First-principles data

AgInTe2 (I-42d) by WC → incompressibility 44 GPa [experiment: bulk modulus = 34.01 GPa (powder)]
NbNiSi (F-43m, cubic) by DFT (r2SCAN) (remark: doubtful) → near-Fermi-level density of states (DOS, window half-width ≈ 0.4 eV) 0.802 states/eV per atom